DFT results

DFT-PBE predicts that CdTiO3 [R3c] has a volume of 12 Å³/atom. In experiments on CdTiO3 (Pna21), the volume is 11.03 Å³/atom (diffraction).
DFT-PBE gives SnGe3O4 [Cmmm] a volume of 14 Å³/atom.